Sr5(PO4)3Cl (P63/m): theory against experiment

### Volume
| source | value | notes |
|---|---|---|
| r²SCAN | 14.52 Å³/atom | calculated |
| r2SCAN+rVV10 | 14.3 Å³/atom | calculated |
| measured | 14.44 Å³/atom | diffraction |